When orthorhombic NiGe ((001) biaxial strain, ε = -2%) is calculated with HSE06, the calculated energy band gap is 0.0 eV. When L12 Pt3In is calculated with sX-LDA, the calculated energy band gap is 0.0 eV. Measurements on it find a band gap of 0 eV (Cu3Au type, a metal, no gap). When MgLu3O in Pm-3m, #221 is calculated with PBEsol+SOC, the calculated energy band gap is 0.0 eV. When AgAlSe2 in P3m1 (-1.5% uniaxial strain along [1-100]) is calculated with GW (G₀W₀@HSE06), the calculated energy band gap is 2.2 eV. Experimentally, unstrained AgAlSe2 (I-42d) has a band gap of 2.55 eV.